formula  space group  case  theory  remark  result  experiment
Nb4AsP3  Pmm2  -3% biaxial strain in the (001) plane  PET-MAD-S 1.6 (machine-learned potential)  without LO-TO splitting  highest Γ-point phonon frequency 388 cm^-1  -
AlIn2As2Sb  I-4m2  at 6 GPa  r2SCAN meta-GGA  -  lowest zone-center optical phonon frequency (negative if imaginary) 33.54 cm^-1; average lattice thermal conductivity at 300 K 7.779 W/m-K; phonon thermal conductivity perpendicular to the c-axis at 300 K 9.302 W/m-K; orientation-averaged phonon thermal conductivity at 300 K for isotopically pure material 7.795 W/m-K  -
ZnCa3N2O  P4/mmm  -  LAK  -  average electron effective mass 1.05 mₑ  -
2H-YCuO2  P63/mmc  +1.2% shear strain between [11-20] and [1-100]  r2SCAN meta-GGA  -  computed smallest direct gap 3.011 eV  -
In2Sb2S3Se3  R3m  +2% biaxial strain in the (0001) plane, other dimensions held  rVV10  -  lowest zone-center optical phonon frequency (negative if imaginary) 12.56 cm^-1  -
AgCd3Nb6  Amm2  -  PET-MAD-S 1.6 (machine-learned potential)  -  bulk modulus K 119 GPa  -
Zr2TiS2Se4  C2/m  +1.5% biaxial strain in the (010) plane  GFN1-xTB (tight binding)  doubtful: it relaxed to a cell whose proportions differ from the given one's by over 8%  computed E_gap 0.00 eV  -
VAg2KO4  I-42m  -  r2SCAN meta-GGA  -  E_f -1.64 eV atom⁻¹  -
LiNbO2  P63/mmc  +1% uniaxial strain along [11-20]  MN12-SX  -  computed smallest direct gap 2.415 eV  -
Ga2Zn3O6  R3m  -  PET-OMat-S (machine-learned potential)  -  lowest zone-center optical phonon frequency (negative if imaginary) 57.87 cm^-1; average lattice thermal conductivity at 300 K 8.273 W/m-K; phonon thermal conductivity perpendicular to the c-axis at 300 K 8.456 W/m-K; c-axis component of the lattice thermal conductivity tensor at 300 K 7.906 W/m-K; orientation-averaged phonon thermal conductivity at 300 K for isotopically pure material 8.491 W/m-K  -
HgCd3SSe3  Amm2  -  DFT-LDA  -  volume per atom 26.2 Å³/atom  -
AuCuBa2O4  P4/mmm  -3% biaxial strain in the (100) plane  HSE06 hybrid DFT  -  volume per atom 16.2 Å³/atom  -
Ga2BNAs2  Cm  -  DFT (PBEsol)  -  electronic DOS in a window of about ±0.4 eV centered on the Fermi energy 0.121 states/eV per atom; Γ-point frequency of the computational cell's topmost phonon branch 631.2 cm^-1  -
Ga4NP2Bi  Pmm2  -  r2SCAN meta-GGA  doubtful: the cell may not be fully relaxed; without LO-TO splitting  highest Γ-point phonon frequency 434 cm^-1  -
TeSbBr  P3m1  -  PBE0  -  computed E_gap 1.98 eV  -
Zn3Au2Ni  P4/mmm  -  r2SCAN+SOC  -  volume per atom 14.2 Å³/atom  -
Ti2Nb2CN2  Imm2  -  PET-MAD-S 1.6 (machine-learned potential)  -  bulk modulus K 232 GPa  -
NaSrP  R-3m  -  GW (G₀W₀@r2SCAN)  -  computed smallest direct gap 1.830 eV  -
MoTi3C2As2  P3m1  -  rSCAN  doubtful: it includes the strain energy of another functional's geometry  E_f -0.89 eV atom⁻¹  -
Ru2CrV  P4/mmm  -  r2SCAN meta-GGA  -  electronic DOS in a window of about ±0.4 eV centered on the Fermi energy 0.947 states/eV per atom; degree of spin polarisation around E_F 67.62 %; Γ-point frequency of the computational cell's topmost phonon branch 274.7 cm^-1; maximum atom-resolved spin moment 2.755 μ_B  -
Sn2SiS2Se4  P3m1  -  HISS  -  computed smallest direct gap 1.635 eV  -
Sn2Mg2SSe3  Pmm2  -  MN15-L  -  hole conductivity effective mass (directional harmonic mean) 0.291 mₑ  -
LaLi2KP2  P-3m1  -  HSE06 hybrid DFT  -  computed E_gap 1.62 eV  -
CuRuHf2  Fm-3m  -  SevenNet-l3i5 (machine-learned potential)  without LO-TO splitting  highest Γ-point phonon frequency 104 cm^-1  -
Ag2BaSiSe4  I222  -  PBEsol+D3  doubtful: the gap is so narrow that the bands may be inverted  hole conductivity effective mass (directional harmonic mean) 0.363 mₑ  -
Ga3Al2P3Sb2  Imm2  -3% biaxial strain in the (001) plane  DFT (PBEsol)  -  volume per atom 22.5 Å³/atom  -
alpha-aluminum hydride  -  -  DFT (PBEsol)  -  volume per atom 8.0 Å³/atom  AlH3 (Pnnm): volume 9.52 Å³/atom (293 K, diffraction)
SrBaAsBr  R3m  -  DFT (PBEsol)  -  long-wavelength refractive index n_∞ averaged over polarisation directions 2.476  -
ZrTaAg  P4/nmm  -  PET-OMAD-S (machine-learned potential)  -  volume per atom 18.7 Å³/atom  -
Pb3Sn2CdTe6  C2/m  -  DFT (PBEsol)  -  volume per atom 31.5 Å³/atom  -
WTa3  Cmmm  -  EAM (force field)  -  lowest zone-center optical phonon frequency (negative if imaginary) 61.32 cm^-1  -
Mn2VO4  C2/m  on the lattice of Zn2VO4  MACE-MPA-0 (machine-learned potential)  without LO-TO splitting  highest Γ-point phonon frequency 674 cm^-1  -